Simulation summary

Crystal	Symmetry	System	Method	Volume [Å³ per atom]	observed
AlZnCdCuTe4	I-4	-	r²SCAN	29.5	-
NbReTe4	Pmma	-	r²SCAN+rVV10	26.2	-
Ta2CaSbO3N3	R3	-	r²SCAN	12.9	-
α-tin selenide	Pnma	-	r²SCAN	28.3	SnSe (Fm-3m): volume 27.27 Å³/atom (diffraction)
MgCu2O4	I4_1/a	-	r²SCAN	9.6	-
SnBrF	P2_1/c	-	r²SCAN	25.9	-
Mg2LiSbP	Immm	-	rev-vdW-DF2	23.1	-
K2TaSbO6	R3	-	r²SCAN	15.4	-
Al2HgSiAs4	P-42m	-	r²SCAN+rVV10	23.2	-
delafossite silver cobalt oxide	R-3m	-	r²SCAN+U	10.9	-
Al2SrGe2As2	R-3m	-	r²SCAN+rVV10	23.8	-
ferric oxide (Fe2O3)	Cmc2_1	-	r²SCAN+U	15.9	Fe2O3 (R-3c): volume 10.04 Å³/atom (diffraction)
Ta2TiCoO8	C2/m	-	r²SCAN+U	11.2	-
Cu2SrKSb2	P-3m1	-	r²SCAN+rVV10	27.4	-
Sn2VTaSb2	F222	-	r²SCAN	21.3	-
Ge2Te3	C2	no spin	r²SCAN+rVV10	33.8	-
SnGe3O8	Immm	-	r²SCAN	10.0	-
NiV3B5	Cmcm	-	r²SCAN	8.3	-
Fe2CsTe2	Cmmm	-	r²SCAN	29.1	-
BeMgF4	Cmcm	-	r²SCAN+rVV10	10.3	-
GaTeBr	Pmn21	-	HSE06+D3	30.8	-
SnCd3Cu9Sb3Se13	R3	-	HSE	23.9	-
CsB2As4	I222	-	HSE	29.7	-
Pd6PH2	Cmcm	-	r²SCAN	12.1	-